DFT results

According to r2SCAN+rVV10, Tl₃FrCl₈ in No. 164 has an atomic volume of 43 Å3/atom.
At the r2SCAN+rVV10 level, IrTa₂S₆ in No. 12 shows an atomic volume of 19 Å3/atom.
According to r2SCAN+rVV10, C₉H₁₄Cl₆N₂O₄ in No. 4 has an atomic volume of 11 Å3/atom. In the lab, it shows a volume of 12.39 Å³/atom (293 K, diffraction).
At the r2SCAN level, Ni₅Si in No. 12 shows an atomic volume of 10 Å3/atom.